First-principles data

PET-OMAD-S+D3(BJ) (machine-learned potential) gives tribromofluoromethane in Pnma, no. 62 (at 4.5 GPa) a volume of 20 Å³/atom.
LDA gives ScYSe3 in P2_1/m, no. 11 a volume of 25 Å³/atom.
When unstrained Y2O3 (Ia-3) is measured, the volume is 15.07 Å³/atom (298 K, diffraction). r²SCAN predicts that monoclinic Y2O3 in C2/m (+3% biaxial strain in the (010) plane) has a volume of 14 Å³/atom.
rMS-RPBEl gives ReMoSe4 in Cmmm, no. 65 a volume of 21 Å³/atom.
MACE-MPA-0 (machine-learned potential) predicts that WAl8 in I4/mmm, no. 139 has a volume of 16 Å³/atom.
HSE06 gives Ca2LaScCu2Se6 in Pm, no. 6 a volume of 24 Å³/atom.
MS-B86bl gives D022 zirconium trialuminide in I4/mmm, no. 139 a volume of 18 Å³/atom.
PET-OMat-S (machine-learned potential) gives ordered PbMg0.5Cd0.5SnSe3 in C2, no. 5 (-0.5% biaxial strain in the (010) plane) a volume of 27 Å³/atom.
r²SCAN gives SrFe2Se6 in P-31m (at 1 GPa) (remark: doubtful) a volume of 24 Å³/atom.
r²SCAN gives WPd2NiGe2 in P-4m2 (at 6 GPa) a volume of 14 Å³/atom.
PET-MAD-S 1.6 (machine-learned potential) gives Ga6P2AsSb3 in P3m1, no. 156 a volume of 25 Å³/atom.
r²SCAN predicts that ordered Al0.75Ga0.25O in C2, no. 5 (+1% biaxial strain in the (001) plane) has a volume of 13 Å³/atom.